Computed values

Within PBE+D3, TiBr2 (P-3m1) is found to have a volume of 23.9 Å³/atom. Within rev-vdW-DF2, half-Heusler TiNiSn (F-43m) is found to have a volume of 17.2 Å³/atom. Experimentally, it has a volume of 17.47 Å³/atom (diffraction). Within DFT-HSE06, CdI2-type TiCl2 (P-3m1) is found to have a volume of 26.7 Å³/atom. Co2TiGa (Fm-3m) was studied in RPBE, where its volume equals 12.7 Å³/atom. Measurements on it find a volume of 12.47 Å³/atom (diffraction). monoclinic B2S3 (P2_1/c) was studied in DFT-HSE06, where its volume equals 25.0 Å³/atom. In the lab, it shows a volume of 20.04 Å³/atom (diffraction). pyrite CoS2 was studied in vdW-DF-cx, where its volume equals 13.4 Å³/atom. Experimentally, CoS2 (Pa-3) has a volume of 14.16 Å³/atom (295 K, diffraction). Within OFR2, fcc Rh is found to have a volume of 13.6 Å³/atom. In the lab, Rh (Fm-3m) shows a volume of 13.75 Å³/atom (diffraction). L21 Ni2NbAl was studied in B3LYP, where its volume equals 13.5 Å³/atom. Within DFT-PBEsol, C15 ScCo2 is found to have a volume of 12.8 Å³/atom. Experimentally, it has a volume of 13.63 Å³/atom (diffraction). Within HSE06+D3, A15 Nb3Al is found to have a volume of 16.4 Å³/atom. Within DFT-r2SCAN, YTe3 (Cmcm) is found to have a volume of 30.9 Å³/atom. Within revPBE+D3, otavite (CdCO3) (R-3c) is found to have a volume of 11.8 Å³/atom. When CdCO3 (R-3c) is measured, the volume is 11.39 Å³/atom (diffraction). tetragonal ZnF2 was studied in LAK, where its volume equals 11.7 Å³/atom. In the lab, it shows a volume of 11.56 Å³/atom (diffraction). Within vdW-DF-cx, Yb2CdS4 (Fd-3m) is found to have a volume of 24.1 Å³/atom. Experimentally, it has a volume of 24.24 Å³/atom (diffraction). Tl2SeO4 (Pnma) was studied in DFT-PBEsol (remark: it relaxed far from the starting structure), where its volume equals 18.5 Å³/atom. In experiments on it, the volume is 18.91 Å³/atom (diffraction). Within r²SCAN+D4, BiPS4 (Ibca) is found to have a volume of 24.0 Å³/atom. In experiments on BiPS4 (Ibca), the volume is 24.13 Å³/atom (diffraction).